Computed values

When the (110) facet of Heusler TbPd₂Sn (film 4.7 angstroms in thickness) is calculated with DFT (PBEsol), the mean distance to the nearest neighbour is 2.742 Å, the distance between the film's outermost nuclei is 2.824 Å and the shortest distance between two atoms is 2.733 Å.

When post-perovskite MgGeO₃ (Cmcm, orthorhombic) is calculated with DFT (r2SCAN), the volume is 9 Å³ per atom. As measured, MgGeO3 (C2/c) has a volume of 10.88 Å³/atom (293 K, diffraction).

When the (100) facet of tetragonal CaCoSi (P4/nmm, tetragonal) (film 9.7 angstroms in thickness) is calculated with DFT (r2SCAN), the mean distance to the nearest neighbour is 2.423 Å, the distance between the film's outermost nuclei is 8.354 Å and the shortest distance between two atoms is 2.180 Å.

We ran hybrid DFT (HSE06) on MgCd3SeTe3 (R3m) and found that its theoretical widest gap near the Fermi level is 1.629 eV and its theoretical gap between filled and empty levels is 1.629 eV.